{"formula": "LiCaInP2", "sg": "P3m1", "case": "temperature: 300", "xc": "Boltzmann equation in PET-MAD, on a structure that the potential relaxed and DFT didn't", "mean lattice thermal conductivity at 300 K by the Boltzmann equation in a learned potential [W/(m K)]": 5.78, "lattice thermal conductivity in its best direction at 300 K by the Boltzmann equation in a learned potential [W/(m K)]": 6.43, "lattice thermal conductivity in its worst direction at 300 K by the Boltzmann equation in a learned potential [W/(m K)]": 4.48, "ratio of the best direction's lattice thermal conductivity to the worst's at 300 K by the Boltzmann equation in a learned potential": 1.44, "mean lattice thermal conductivity with one isotope of each element at 300 K by the Boltzmann equation in a learned potential [W/(m K)]": 5.81, "mean width of the phonons, as a share of their frequency, at 300 K by the Boltzmann equation in a learned potential [%]": 1.69}
{"formula": "Fe1 O4 Sb1", "sg": "I4₁md", "case": "temperature: 300", "xc": "Boltzmann equation in PET-OMat, on a structure that the potential relaxed and DFT didn't", "mean lattice thermal conductivity at 300 K by the Boltzmann equation in a learned potential [W/(m K)]": 20.07, "lattice thermal conductivity in its best direction at 300 K by the Boltzmann equation in a learned potential [W/(m K)]": 25.02, "lattice thermal conductivity in its worst direction at 300 K by the Boltzmann equation in a learned potential [W/(m K)]": 17.60, "ratio of the best direction's lattice thermal conductivity to the worst's at 300 K by the Boltzmann equation in a learned potential": 1.42, "mean lattice thermal conductivity with one isotope of each element at 300 K by the Boltzmann equation in a learned potential [W/(m K)]": 20.18, "mean width of the phonons, as a share of their frequency, at 300 K by the Boltzmann equation in a learned potential [%]": 1.12}
{"formula": "K4Sr12Sn7Bi12", "sg": "P-43n", "case": "temperature: 300", "xc": "Boltzmann equation in PET-MAD, on a structure that the potential relaxed and DFT didn't", "mean lattice thermal conductivity at 300 K by the Boltzmann equation in a learned potential [W/(m K)]": 0.23, "lattice thermal conductivity in its best direction at 300 K by the Boltzmann equation in a learned potential [W/(m K)]": 0.23, "lattice thermal conductivity in its worst direction at 300 K by the Boltzmann equation in a learned potential [W/(m K)]": 0.23, "ratio of the best direction's lattice thermal conductivity to the worst's at 300 K by the Boltzmann equation in a learned potential": 1.00, "mean lattice thermal conductivity with one isotope of each element at 300 K by the Boltzmann equation in a learned potential [W/(m K)]": 0.23, "mean width of the phonons, as a share of their frequency, at 300 K by the Boltzmann equation in a learned potential [%]": 5.76}
{"formula": "aluminum oxide (Al₂O₃)", "sg": "R3̄c", "case": "temperature: 300, grain: 20", "xc": "Boltzmann equation in PET-MAD, on a structure that the potential relaxed and DFT didn't", "mean lattice thermal conductivity at 300 K by the Boltzmann equation in a learned potential [W/(m K)]": 31.22, "lattice thermal conductivity in its best direction at 300 K by the Boltzmann equation in a learned potential [W/(m K)]": 33.78, "lattice thermal conductivity in its worst direction at 300 K by the Boltzmann equation in a learned potential [W/(m K)]": 29.94, "ratio of the best direction's lattice thermal conductivity to the worst's at 300 K by the Boltzmann equation in a learned potential": 1.13, "mean lattice thermal conductivity with one isotope of each element at 300 K by the Boltzmann equation in a learned potential [W/(m K)]": 31.26, "mean width of the phonons, as a share of their frequency, at 300 K by the Boltzmann equation in a learned potential [%]": 0.80, "expt.": "thermal conductivity 30 W/(m K) (300 K)"}